Computed values

r2SCAN+rVV10 gives Sr2Ge3Al5 (P-4m2) a volume per atom of 22.1 Å³/atom.
MACE-MPA-0 (machine-learned potential) gives Ni2GeS4 (I-42m) an elastic stiffness c44 of 21.81 GPa, a Poisson's ratio νH in the Hill approximation of 0.321, a longitudinal acoustic velocity (polycrystalline average) of 4.042 km s⁻¹, a transverse sound velocity vt of the polycrystalline aggregate of 2.077 km s⁻¹ and a ΘD (elastic) of 258.0 K.
LDA gives Ti4Cu3Hg (I4/mmm) an electronic density of states near the Fermi level (within about 0.2 eV) of 1.200 states/eV per atom.
PBEsol predicts that Ba3SSe2 (Immm) has a one-third of the trace of the high-frequency dielectric tensor of 5.335 and a mean long-wavelength refractive index of 2.310.
vdW-DF predicts that RuPtGaAl (F-43m) has an electronic density of states near the Fermi level (within about 0.2 eV) of 0.452 states/eV per atom and a Fermi velocity averaged over the Fermi surface of 3.994 10⁵ m/s.
PBEsol predicts that ordered FeSn0.5Si0.5 (Immm) has a volume per atom of 12.5 Å³/atom.
MACE-MPA-0 (machine-learned potential) gives InGa5As6 (P31m) (under uniaxial strain of -1.5% in the [11-20] direction) (remark: without LO-TO splitting) a maximum zone-center phonon frequency (no LO-TO splitting) of 251 cm^-1.
r²SCAN predicts that LiYS2 (I41/amd) has a calculated VBM–CBM gap of 2.42 eV.
BLYP gives CuO (P42/mmc) a volume per atom of 11.7 Å³/atom. In experiments on CuO (C2/c), the volume is 10.13 Å³/atom (diffraction).
HSE06 gives ordered Mg0.75Zn0.25O (C2/m) (+1.5% (100) biaxial strain) a calculated Eg (direct) of 5.302 eV.
PET-MAD-S 1.6 (machine-learned potential) predicts that Ga2Te5 (I4/m) has a mean phonon thermal conductivity κph at a temperature of 300 K of 2.745 W/(m K), a basal-plane (⊥ c) lattice thermal conductivity at T = 300 K of 2.315 W/(m K), a lattice thermal conductivity parallel to c (300 K) of 3.606 W/(m K) and an orientation-averaged phonon thermal conductivity at 300 K for isotopically pure material of 2.799 W/(m K).
HSE06 predicts that YSi2 (I4/mmm) has a volume per atom of 21.7 Å³/atom. When YSi2 (P6/mmm) is measured, the volume is 17.71 Å³/atom (diffraction).
PBEsol predicts that ordered Cd2Sn0.5Si0.5O4 (P2/m) has a G_VRH of 49.71 GPa, a Young's modulus E in the Hill approximation of 135.0 GPa, an ω_max(Γ) of the simulation cell of 760.7 cm^-1, a Poisson's ratio νH in the Hill approximation of 0.358, a longitudinal acoustic velocity (polycrystalline average) of 5.545 km s⁻¹ and a transverse sound velocity vt of the polycrystalline aggregate of 2.607 km s⁻¹.
r²SCAN predicts that Ba3La (Cmmm) (remark: doubtful) has a Fermi velocity averaged over the Fermi surface of 2.526 10⁵ m/s.
MN15 gives NaAgYInI6 (R3) (-1% (0001) biaxial strain) a calculated VBM–CBM gap of 4.73 eV.
HISS predicts that MgRhSb (F-43m) has an electronic density of states near the Fermi level (within about 0.2 eV) of 0.436 states/eV per atom and a Fermi velocity averaged over the Fermi surface of 9.643 10⁵ m/s.
r²SCAN gives LaTi2PdRh (I4mm) a lattice parameter along the a axis of 4.375 angstrom, a lattice parameter c of 10.63 angstrom, a volumetric mass density of 7.246 g/cm3 and an average nearest-neighbor distance of 2.692 angstrom.
HISS predicts that Sr2GeO4 (Fddd) has a calculated VBM–CBM gap of 6.15 eV.
PET-OMat-S (machine-learned potential) gives BeAl2Te2Se2 (P1) a G_VRH of 25.57 GPa, a Young's modulus E in the Hill approximation of 62.77 GPa, an ω_max(Γ) of the simulation cell of 466.6 cm^-1, an enthalpy of mixing ΔH_mix from the I-4 end members BeAl2Te4 and BeAl2Se4 of 14.80 meV/atom, a Poisson's ratio νH in the Hill approximation of 0.228 and a longitudinal acoustic velocity (polycrystalline average) of 4.096 km s⁻¹.
optB88-vdW gives hexagonal-diamond Ge (P63/mmc) (+1% uniaxial strain along [1-100]) a volume per atom of 24.5 Å³/atom. As measured, unstrained Ge (Fd-3m) has a volume of 22.64 Å³/atom (298 K, diffraction).
MACE-MPA-0 (machine-learned potential) predicts that BSi2As (I-42d) (-0.5% (100) biaxial strain) has a minimum optical phonon frequency ω_min at the Γ point (imaginary modes negative) of 95.58 cm^-1.
HSEsol+SOC gives RhPd (P3m1) a volume per atom of 13.8 Å³/atom.
HSE06 predicts that AuAlO2 (Pna21) has a formation energy from the elements of -1.68 eV/atom.
PBEsol predicts that Cs2TlVSe4 (I-42m) (-2.25% uniaxial strain along [110], other dimensions held) (remark: without LO-TO splitting) has a maximum zone-center phonon frequency (no LO-TO splitting) of 382 cm^-1.